crystal & symmetry & case & method & remark & result & measured \\
\hline
orthorhombic B2GaN3 & Imm2 & (100)-oriented surface, 6.8 Å thick film & r²SCAN & - & conduction band minimum below the vacuum level 3.50 eV & - \\
monoclinic Ge2Si & C2/m & (100)-oriented surface, 5.9 Å slab, dangling bonds saturated with H & r²SCAN & - & conduction band minimum below the vacuum level 2.95 eV & - \\
orthorhombic BaO6SnSrTi & Pmm2 & - & LAK & doubtful: it includes the strain energy of another functional's geometry & mixing energy relative to Ba2SnTiO6 and Sr2SnTiO6 in the P4mm structure 5.206 meV/atom & - \\
α-quartz GeO2 & - & B atom occupying a Ge lattice site, 1/9 substitution & PET-OMat-S+D3(BJ) (machine-learned potential) & - & energy of substitution 0.51 eV & - \\
rhombohedral Bi2Se3 & R-3m & sheet, 1 layer & HSE & - & calculated band gap 1.51 eV & Bi2Se3 (tetradymite-type layered, R-3m): optical gap = 0.82 eV (few layers, film, 2 layers, optical absorption) \\
orthorhombic S4SnSr2 & Ama2 & Cl atom occupying a S lattice site (5-fold site), dopant: Cl, 6.25% & GGA-PBEsol & - & net spin magnetization integrated over the cell 0.999 Bohr magnetons; maximum site-projected spin moment 0.254 Bohr magnetons & - \\
In3Ga2PAs4 & R3m & (11-20) surface, 8.4 Å film & GGA-PBE & - & E_surf 0.46 J/m^2 & - \\
hexagonal BN & P-6m2 & 2D slab, 4 ML & GLLB-SC & - & direction-averaged hole mass mh (harmonic mean) 1.245 m0 & - \\
rhombohedral CuInSSe & R3m & (11-20)-oriented surface, 4.0 Å thick film & GGA-PBE & - & conduction band minimum below the vacuum level 4.05 eV & - \\
MoS3Se3W2 & - & 2D slab & GGA-PBEsol & doubtful & conduction band minimum below the vacuum level 3.60 eV & - \\
monoclinic Cd2S3SeZn2 & Pm & - & PBEsol+D3(BJ) & doubtful: it includes the strain energy of another functional's geometry & ΔEf -0.68 eV atom⁻¹ & - \\
ordered Sb2Se1.5Te1.5 & - & Cl atom occupying a Te lattice site (site 3 of 3) in a sheet, 1/6 substitution & GGA-PBEsol & doubtful & E_vac − EF 4.25 eV & - \\
orthorhombic NbRu2ScSi2 & Pmn2_1 & - & RPBE & doubtful: it includes the strain energy of another functional's geometry & ΔEf -0.74 eV atom⁻¹ & - \\
hexagonal IMoP & P6_3mc & - & r²SCAN & doubtful: it includes the strain energy of another functional's geometry & ΔEf 0.00 eV atom⁻¹ & - \\
AuO2 & - & (001) film, about 7 Å thick, with Sb for the outermost Au & revPBE & doubtful & E_vac − EF 5.91 eV & - \\
monoclinic Bi5SbSeTe8 & Cm & 2D slab, 2 ML & PET-OMat-S+D3(BJ) (machine-learned potential) & - & cleavage energy 0.41 J/m^2 & - \\
β-Ga2O3 & - & (001)-oriented surface, 16.8 Å thick film & DFT-LDA & - & E_surf 1.46 J/m^2 & - \\
GaBAsSb & R3m & neutral As vacancy, 28-atom cell & DFT-LDA & - & calculated largest eigenvalue gap in the neighborhood of the Fermi level 0.490 eV; calculated gap between the highest occupied and lowest unoccupied levels 0.000 eV & - \\
orthorhombic Cu2NiSn & Ama2 & - & MACE-MPA-0 (machine-learned potential) & - & ΔEf -0.06 eV atom⁻¹ & Cu2NiSn (alloy, Fm-3m): formation enthalpy = -56.39 kJ/mol (298 K, tin solution drop calorimetry) \\
trigonal Bi3SeTe2 & P3m1 & neutral Bi vacancy defect (site 3 of 6), supercell of 36 atoms & PBE+D4 & - & net spin magnetization integrated over the cell 0.911 Bohr magnetons; maximum site-projected spin moment 0.076 Bohr magnetons & - \\
cubic diamond (C) & - & substitutional O dopant, 1/54 substitution & HSE06@PBE & - & calculated largest eigenvalue gap in the neighborhood of the Fermi level 1.658 eV; calculated gap between the highest occupied and lowest unoccupied levels 1.414 eV & undoped C (diamond, Fd-3m): band gap = 5.5 eV \\
HgIn2Se4 & C2 & - & GGA-PBEsol & - & average electron effective mass 0.07 m0 & - \\
orthorhombic As3Ga2In & Imm2 & (100)-oriented surface, 6.1 Å thick film & HSEsol & - & calculated minimum direct band gap 1.304 eV & - \\
In2GaAlO6 & P-6m2 & Pb substituting for In, 1 in 6 & GGA-PBE & doubtful: the moment doesn't fit the electron count, so bands are partly filled on this k-mesh & calculated largest eigenvalue gap in the neighborhood of the Fermi level 0.717 eV; calculated gap between the highest occupied and lowest unoccupied levels 0.000 eV & - \\